At the DFT (r2SCAN) level, KAuCl4 (space group P21/c) (+0.8% uniaxial strain along [010]) shows an average volume per atom of 28.3 Å^3/atom. When unstrained KAuCl4 (P21/c) is measured, the volume is 27.61 Å³/atom (diffraction).

According to DFT-PBEsol, Au4Ni2Li3 (space group C2/m) has a crystallographic density D_x of 12.21 g/cc, an average nearest-neighbour interatomic distance of 2.558 Å, an a of 11.38 Å, a lattice parameter b of 3.913 Å, a unit cell dimension c of 5.949 Å and an angle between the a and c axes of the conventional cell of 108.1 degrees.